Calculated properties

With PET-OMat-S (machine-learned potential), we obtain for MgAl3Si8 [#166] an E_form of 0.19 eV/atom. With SCAN, we obtain for Cs2Pb2IBr5 [I4/mmm] an E_form of -1.51 eV/atom. With GGA-PBE, we obtain for Y3TlZnAs3P [R3m] an E_form of -0.79 eV/atom. With DFT-LDA, we obtain for a sheet of Ge2TeS an E_form of -0.05 eV/atom. With TPSS, we obtain for α-quartz SiO2 (remark: doubtful: it includes the strain energy of another functional's geometry) an E_form of -2.88 eV/atom. Experimentally, it has a formation enthalpy of -910.6 kJ/mol (298.15 K, CODATA key value). Calculations on Ta2W2CN3 [Fmm2] with WC yield an E_form of -0.98 eV/atom. With GGA-PBEsol, we obtain for TaC [F-43m] an E_form of -0.05 eV/atom. As measured, TaC (cubic face-centered, Fm-3m) has a formation enthalpy of -34 kcal/mol. With PET-OMat-S (machine-learned potential), we obtain for CaSb2 [P21/m] an E_form of -0.60 eV/atom. With GGA-PBE, we obtain for GaAlPSb [#160] (remark: doubtful: it includes the strain energy of another functional's geometry) an E_form of -0.28 eV/atom. With PET-MAD-S 1.6 (machine-learned potential), we obtain for a 2D form of ordered In0.5Ga0.5S an E_form of -0.73 eV/atom. Calculations on ordered Cd0.5Zn0.5O [#26] with MACE-MPA-0+D3(BJ) (machine-learned potential) yield an E_form of -1.35 eV/atom. Calculations on LaAl2Pb2 [#164] with SevenNet-0 (machine-learned potential) yield an E_form of -0.15 eV/atom. Calculations on Y4In3Cu [#229] with SevenNet-l3i5 (machine-learned potential) yield an E_form of -0.42 eV/atom. Calculations on ordered WGe0.75Si1.25 [#38] with GGA-PBE (remark: doubtful: it includes the strain energy of another functional's geometry) yield an E_form of -0.15 eV/atom. With rSCAN, we obtain for LiGaS2 [#164] (remark: doubtful: it includes the strain energy of another functional's geometry) an E_form of -1.05 eV/atom. With PBE+D3(BJ), we obtain for MgSnO2 [P21/m] an E_form of -1.73 eV/atom. With GGA-PBEsol, we obtain for Ga4Al2N3P3 [P3m1] an E_form of -0.48 eV/atom. With rev-vdW-DF2, we obtain for PbC2O4 [#2] an E_form of -1.32 eV/atom. As measured, it has a formation enthalpy of -851.4 kJ/mol (298 K). With GGA-PBEsol, we obtain for η-AuSn4 [#68] an E_form of -0.12 eV/atom. Experimentally, AuSn4 (η, Aea2) has a formation enthalpy of -38.7 kJ/mol, or -0.0802 eV/atom (273 K). With PET-OMAD-S (machine-learned potential), we obtain for In2GaSb3 [#156] an E_form of -0.07 eV/atom. Calculations on LuAl3O6 [#8] with GGA-PBE yield an E_form of -3.11 eV/atom. With SevenNet-l3i5 (machine-learned potential), we obtain for TcO2 [#14] an E_form of -1.40 eV/atom. As measured, it has a formation enthalpy of -103.7 kcal/mol, or -1.499 eV/atom (298 K). With SevenNet-0 (machine-learned potential), we obtain for Ca3SiO [#74] an E_form of -1.49 eV/atom. With GGA-PBE, we obtain for PtPd3Si2Ge2 [#36] (remark: doubtful: it includes the strain energy of another functional's geometry) an E_form of -0.50 eV/atom.